Computed values

| Compound | Symmetry | Case | Functional | Volume [Å³/atom] | expt. |
|---|---|---|---|---|---|
| ordered Al₀.₂₅Ga₀.₇₅N | Pmm2, no. 25 | - | PBE+D3(BJ) | 13.1 | - |
| ordered Ta₀.₅Nb₀.₅C | P4/mmm, no. 123 | at p = 5 GPa | PBEsol | 10.8 | - |
| In₂CS | P3m1, no. 156 | biaxially strained by -1% in the (0001) plane | PBEsol | 20.3 | - |
| Sr₂MnO₃ | Immm, no. 71 | - | PBE | 15.1 | - |
| InGa4P5 | I-4 | - | r2SCAN | 21.5 | - |
| wurtzite aluminium antimonide | - | - | PBE+D4 | 29.1 | AlSb (F-43m): volume = 28.86 Å³/atom (diffraction) |
| CsCl-type ruthenium monoaluminide | - | - | optB88-vdW | 13.8 | volume = 13.39 Å³/atom (diffraction) |
| PdSbI | Pca21 | -1.5% biaxial strain in the (001) plane | PBE+D3(BJ) | 24.8 | - |
| ordered Ga₀.₅Al₀.₅BN₂ | P3m1, no. 156 | at p = 2 GPa | rev-vdW-DF2 | 10.0 | - |
| ordered Hg₀.₅Mg₀.₅S | P3m1, no. 156 | uniaxial strain ∥ [0001]: -2% | BLYP | 26.5 | - |
| NbWO5 | I4mm | - | PET-OMat-S (machine-learned potential) | 19.3 | - |
| Cs₃LuCl₃Br₃ | R3m, no. 160 | at p = 1.5 GPa | PBEsol | 37.5 | - |